DFT results

Formula; Symmetry; Case; Functional; Result; measured
ReO3; P6322; under +1.5% of biaxial strain in the (0001) plane; DFT-PBEsol; "length of lattice vector a 4.920 Å; unit-cell parameter c 4.398 Å"; unstrained ReO3 (P6322): a = 4.85, c = 4.48 Å (powder X-ray diffraction)
CaPd2Ge2; I4/mmm; Ga substituting for Ge, 25% Ga; DFT-PBE; "length of lattice vector a 4.346 Å; unit-cell parameter c 10.23 Å; average of the 5 shortest interatomic distances from the doping site 2.541 Å; change in cell volume per atom 0.133 %"; -
CeFeSi; P4/nmm; -; DFT-PBEsol; "length of lattice vector a 4.004 Å; unit-cell parameter c 6.582 Å; ρ 7.052 g cm⁻³; average nearest-neighbor distance ⟨d_NN⟩ 2.509 Å; minimum interatomic distance 2.328 Å"; a = 4.062, c = 6.752 Å (tetragonal, X-ray diffraction)
AlO₄Ta; I-4m2; -; DFT (LDA); "length of lattice vector a 3.784 Å; unit-cell parameter c 9.433 Å; ρ 6.688 g cm⁻³; average nearest-neighbor distance ⟨d_NN⟩ 1.919 Å; minimum interatomic distance 1.905 Å"; AlO4Ta (alumotantite, Pbcn): density = 7.47 g/cm³
Li₃PS₄; Fmm2; substitutional Si on the P site (SiP), under -0.75% of biaxial strain in the (110) plane (on the ordered crystal's own axes), 1 in 4; DFT-PBE; "length of lattice vector a 7.837 Å; lattice constant b 8.038 Å; unit-cell parameter c 10.12 Å; average of the 4 shortest interatomic distances from the doping site 2.135 Å; change in cell volume per atom 0.577 %"; -
TaWS2Se2; P3m1; V substituting for Ta, 1 in 4; PBE+D3(BJ); "length of lattice vector a 3.274 Å; unit-cell parameter c 12.32 Å; average of the 6 shortest interatomic distances from the doping site 2.453 Å; change in cell volume per atom -1.219 %"; -
CaO₄W; I4₁/a; -; DFT-PBE; "length of lattice vector a 5.314 Å; unit-cell parameter c 11.52 Å"; a = 5.25, c = 11.39 Å (scheelite)
LiMnO₄P; I-4; substitutional Cu on the Mn site (CuMn), 1 in 5; DFT-PBEsol; "length of lattice vector a 4.857 Å; unit-cell parameter c 7.232 Å; average of the 4 shortest interatomic distances from the doping site 2.026 Å; change in cell volume per atom -1.706 %"; -
Bi4SeS5; Pm; -; PBE+D3(BJ); "length of lattice vector a 6.984 Å; lattice constant b 4.034 Å; unit-cell parameter c 9.499 Å; ρ 6.878 g cm⁻³; average nearest-neighbor distance ⟨d_NN⟩ 2.786 Å; cell angle beta (conventional cell) 104.1 degrees"; -
PtTe; R-3m; -; rev-vdW-DF2; "length of lattice vector a 3.992 Å; unit-cell parameter c 20.13 Å; ρ 11.58 g cm⁻³; average nearest-neighbor distance ⟨d_NN⟩ 2.622 Å; mean spacing of neighbouring layers 6.709 Å"; a = 3.958, c = 19.819 Å (295 K, powder X-ray diffraction)
AlSb; R-3m; -; PBE+D3(BJ); "length of lattice vector a 3.334 Å; unit-cell parameter c 28.01 Å; ρ 5.497 g cm⁻³; average nearest-neighbor distance ⟨d_NN⟩ 2.797 Å; mean spacing of neighbouring layers 9.336 Å"; AlSb (cubic, F-43m): density = 4.26 g/cm³ (298 K)
AsIn; P3m1; -; DFT-PBEsol; "length of lattice vector a 4.296 Å; unit-cell parameter c 7.065 Å"; -
In₄SSe₂Te; P3m1; substitutional Br on the Se site (BrSe) (site 2 of 2), 1 in 8; PBE+D3(BJ); "length of lattice vector a 4.092 Å; unit-cell parameter c 16.64 Å; average of the 3 shortest interatomic distances from the doping site 2.848 Å; change in cell volume per atom 0.863 %"; -
Al₂As₃B; P3m1; substitutional Ge on the As site (GeAs) (next to 1 B), 1 in 12; DFT-PBE; "length of lattice vector a 3.823 Å; unit-cell parameter c 9.661 Å; mean dopant–nearest-neighbour distance 2.062 Å; change in cell volume per atom -0.114 %"; -
InTe; P-6m2; -; PBE+D3(BJ); "length of lattice vector a 4.324 Å; unit-cell parameter c 17.38 Å; ρ 5.721 g cm⁻³; average nearest-neighbor distance ⟨d_NN⟩ 2.824 Å; mean spacing of neighbouring layers 8.691 Å"; InTe (tetragonal, I4/mcm): density = 6.29 g/cm³
ZrTiO4; C2/m; -; DFT (r2SCAN); "length of lattice vector a 12.74 Å; lattice constant b 3.871 Å; unit-cell parameter c 6.794 Å; ρ 4.211 g cm⁻³; average nearest-neighbor distance ⟨d_NN⟩ 1.912 Å; cell angle beta (conventional cell) 107.1 degrees"; ZrTiO4 (orthorhombic, Pbcn): density = 5.15 g/cm³ (theoretical density from unit cell)